DFT results

When FeNi (R-3m) is calculated with AM05, the magnetic moment is 1.55 μB per atom. In experiments on Fe0.5Ni0.5 (alloy, Fm-3m), the saturation moment per atom is 1.69 μB (experimental value quoted from Swartzendruber et al.).